When Cd4Hg2Se5Te (space group P3m1) is calculated with DFT-r2SCAN, the unit-cell edge length a is 4.400 Å and the length of lattice vector c is 21.57 Å.
When NaMnCl3 (space group R-3) is calculated with DFT-PBEsol, the unit-cell edge length a is 6.520 Å and the length of lattice vector c is 18.50 Å. In experiments on NaMnCl3 (R-3), a = 6.591, c = 18.627 Å (diffraction).
When TaMo6 (space group R-3, No. 148) is calculated with DFT-r2SCAN, the unit-cell edge length a is 11.84 Å, the length of lattice vector c is 2.755 Å, the calculated density is 11.27 g/cm³, the average nearest-neighbor distance ⟨d_NN⟩ is 2.722 Å and the Ta–neighbour distance averaged over the 8 closest atoms is 2.758 Å.
We ran DFT-r2SCAN on Pb substituting for Al (next to 6 Al, 2 Pt and 6 Rh) in Rh5PtAl6 (space group C2/m) (1 in 18) and found that its unit-cell edge length a is 4.141 Å, its length of lattice vector b is 12.40 Å, its length of lattice vector c is 6.428 Å, its mean dopant-site bond length (CN = 14) is 2.873 Å and its relative change in volume per atom is 2.462 %.
When V substituting for Hf (site 2 of 3) in Hf3ZrS7Se (space group Pm) (1 in 6) is calculated with r2SCAN+D3(BJ), the unit-cell edge length a is 6.273 Å, the length of lattice vector b is 3.624 Å, the length of lattice vector c is 11.74 Å, the mean dopant-site bond length (CN = 6) is 2.442 Å and the relative change in volume per atom is -2.754 %.
We ran DFT-r2SCAN on a cobalt-for-tantalum substitution (CoTa) (6-fold site) in ε-TaN (space group P-62m, No. 189) (1 in 18) and found that its unit-cell edge length a is 5.206 Å, its length of lattice vector c is 2.895 Å and its relative change in volume per atom is -0.375 %.
We ran DFT-PBEsol on ZrCoNi6 (space group P4/mmm, No. 123) and found that its unit-cell edge length a is 5.093 Å, its length of lattice vector c is 3.562 Å, its calculated density is 9.029 g/cm³, its average nearest-neighbor distance ⟨d_NN⟩ is 2.461 Å and its Zr–neighbour distance averaged over the 12 closest atoms is 2.586 Å.
When a palladium-for-iron substitution (PdFe) (next to 8 Fe) in D03 Fe3Ga (space group Fm-3m, No. 225) (1 in 24) is calculated with DFT-r2SCAN, the unit-cell edge length a is 5.824 Å, the mean dopant-site bond length (CN = 8) is 2.569 Å and the relative change in volume per atom is 1.512 %.